## FrCmPo2 (R-3m)
r2SCAN+rVV10 results
mh (∥ ab): 0.42 m0
hole effective mass along the c axis: 3.6 m0

## CrMnP₂ (Pmn2₁)
r²SCAN results
resistivity × MFP, worst axis: 36.4 ×10⁻¹⁶ Ω m²
charge-current spin polarization Pj: 92 %

## Fe5Cr(PO4)6 (R3)
r2SCAN+U results
E_f: -2.20 eV atom⁻¹

## CaLaH₅ (I4₁md)
r²SCAN results
in-plane (ab) electron effective mass: 0.80 m0
electron effective mass me* along the c direction: 1.1 m0

## AuCr₃O₈ (C2/m)
r2SCAN+U results
magnetic moment per atom: 0.00 Bohr magnetons per atom

## PtGeS₄ (P2/m)
r2SCAN+rVV10 results
occupation n_5d per Pt atom: 8.2
occupied Pt 5d band center relative to the valence band maximum: -4.20 eV
occupation n_4s per Ge atom: 1.3
occupied Ge 4s band center relative to the valence band maximum: -9.21 eV
occupation n_4p per Ge atom: 2.2
occupation n_3p per S atom: 4.4

## CsFeI₄ (P2₁/c)
r2SCAN+U+rVV10 results
average volume per atom: 43.1 Å^3/atom
measured: volume = 43.56 Å³/atom (diffraction)

## WMo3Cr4 (Pmmm)
r²SCAN results
wavelength of the dip in reflectivity: 430 nm
reflectivity at the bottom of the spectral dip: 57 %

## Cs₂OsF₆ (P3̄m1)
r²SCAN results
modulus of rigidity (G): 11.4 GPa
Young's modulus: 29.8 GPa
Poisson's ratio: 0.30
density: 5.60 g/cc
incompressibility K: 24.8 GPa
universal anisotropic index: 0.26

## RuIrCuSi (F4̄3m)
r²SCAN results
real part of the dielectric function at 633 nm: 0.16
imaginary part of the dielectric constant at a wavelength of 633 nm: 12

## Fr2PbCl4 (I4/mmm)
HSE06 results
theoretical bandgap: 3.31 eV

## PbMn₂SnO₆ (R3)
r2SCAN+U results
electron effective mass m*: 1.30 m0

## NbPd₅Zn₄ (P4/mmm)
r²SCAN results
optical absorption per unit volume of a small spherical particle in water between 400 and 700 nm: 20 μm²/μm³
optical absorption per unit volume of a small spherical particle in water between 700 and 1350 nm: 4.4 μm²/μm³

## Cs₂USCl₅ (I4mm)
r2SCAN+U shifted to the HSE06 gap results
photon energy at which the direct absorption coefficient reaches 1 μm⁻¹: 3.18 eV
theoretical optical absorption onset relative to Eg: 0.13 eV
photon energy at which the direct absorption coefficient reaches 10 μm⁻¹: 3.75 eV
direct absorption coefficient at 589 nm: 0.00 per μm
theoretical maximum power conversion efficiency of a 0.5 μm thick solar cell from direct absorption: 2.8 %

## Ag₄Au₂Ga (P1̄)
r²SCAN results
gallium electric field gradient (Vzz): 1.69 ×10²¹ V/m²
asymmetry parameter η of the Ga EFG tensor: 0.43
Ga quadrupolar coupling constant CQ (absolute value): 6.98 MHz
max. NQR freq. (Ga): 3.59 MHz

## Zr₅GeBi₃ (P6₃/mcm)
r²SCAN results
dNN(Zr–Ge): 2.74 angstrom
shortest Zr–Zr bond length: 2.98 angstrom
dNN(Zr–Bi): 3.05 angstrom